Q: What does HSE06 give for tetragonal Al₂Sn(BO₃)₂F₂ in I4₁/amd?
A: The volume is 14 Å³/atom.
In the lab, it shows a volume of 13.78 Å³/atom (296 K, diffraction).

Q: What does r²SCAN+rVV10 give for Ru2FeSi in Fm-3m?
A: The volume is 13 Å³/atom.

Task: estimate the r2SCAN result for orthorhombic Sr₂Ga₂F₁₀·H₂O in Cmce.
Answer: volume 12 Å³/atom
Experimentally, it has a volume of 12.03 Å³/atom (295 K, diffraction).

Q: What does HSE06 give for orthorhombic In₂SnO₅ in Pnma?
A: The volume is 12 Å³/atom.

Task: estimate the r²SCANh result for orthorhombic CuSbSe in Pnma.
Answer: volume 25 Å³/atom

Task: estimate the HSE06 result for TlTi2(PO4)3 in R-3c.
Answer: volume 13 Å³/atom

Task: estimate the r2SCAN result for tetragonal Zn₅In₂S₈ in I4̄m2.
Answer: volume 22 Å³/atom

Q: What does r²SCAN+rVV10 give for hexagonal Sc₁₀Ge₃Sb₃ in P6̄2m?
A: The volume is 21 Å³/atom.

Q: What does r2SCAN give for cubic Cu₃₂B in Pm3̄m (treated as non-magnetic)?
A: The volume is 11 Å³/atom.

Q: What does r2SCAN give for PbFCl-type LaSeF in P4/nmm?
A: The volume is 21 Å³/atom.

Q: What does r²SCAN+rVV10 give for orthorhombic BN in Fmm2?
A: The volume is 9 Å³/atom.
Measurements on BN (F-43m) find a volume of 5.91 Å³/atom (diffraction).

Q: What does HSE06+D3 give for orthorhombic Hg₂CdSe₂S in Cmc2₁?
A: The volume is 27 Å³/atom.

Q: What does r2SCAN give for BaLa2O4 in Pnma?
A: The volume is 18 Å³/atom.

Task: estimate the r2SCAN result for tetragonal BaRu₂Sb₂ in I4/mmm.
Answer: volume 25 Å³/atom

Q: What does r2SCAN give for monoclinic Th₅Pd₂ in C2/c?
A: The volume is 29 Å³/atom.

Q: What does r²SCAN+rVV10 give for triclinic Hg₈Cd₇CrTe₈S₈ in P1?
A: The volume is 29 Å³/atom.

Task: estimate the r2SCAN result for orthorhombic B₄PF₉ in Pnma.
Answer: volume 15 Å³/atom
In the lab, it shows a volume of 15.94 Å³/atom (diffraction).

Q: What does PBEsol give for HoRuGa3 in Pm-3m?
A: The volume is 17 Å³/atom.

Q: What does r²SCAN+rVV10 give for triclinic AgCu₃In₄Te₈ in P1?
A: The volume is 31 Å³/atom.

Q: What does HSE06 give for cubic YSc₃O₆ in Ia3̄?
A: The volume is 13 Å³/atom.

Task: estimate the r²SCANh result for tetragonal Mg₈Ga₁₆Si₇CAs₃₂ in I4̄2m.
Answer: volume 23 Å³/atom

Task: estimate the r²SCAN+rVV10 result for tetragonal LiHfON in I4₁md.
Answer: volume 11 Å³/atom

Task: estimate the r²SCAN+U result for triclinic Sr₁₁LaFe₆Mo₆O₃₆ in P1.
Answer: volume 12 Å³/atom

Task: estimate the HSE06 result for cubic ordered Ba₀.₇₅Sr₀.₂₅O in Pm3̄m.
Answer: volume 20 Å³/atom

Task: estimate the PBEsol result for rhombohedral ordered Ta₀.₅Nb₀.₅C in R3̄m.
Answer: volume 11 Å³/atom

Task: estimate the r²SCANh result for triclinic In₁₂RhV₃O₂₈ in P1.
Answer: volume 12 Å³/atom

Q: What does r²SCANh give for triclinic Sc₁₅W₁₆MoN₄₈ in P1?
A: The volume is 12 Å³/atom.

Q: What does PBEsol give for cubic Mn₂FeSi in F4̄3m?
A: The volume is 11 Å³/atom.

Q: What does HSE06 give for CaWO4 in P2/c?
A: The volume is 13 Å³/atom.
Experiment gives CaWO4 (I41/a) a volume of 13.03 Å³/atom (diffraction).

Q: What does r2SCAN give for triclinic Bi₁₂Ta₃ReO₂₈ in P1?
A: The volume is 15 Å³/atom.

Q: What does r²SCAN+rVV10 give for pilsenite (Bi₄Te₃)?
A: The volume is 35 Å³/atom.
In experiments on it, the volume is 34.22 Å³/atom (diffraction).

Task: estimate the r2SCAN result for orthorhombic NdCoGa in Pnma.
Answer: volume 19 Å³/atom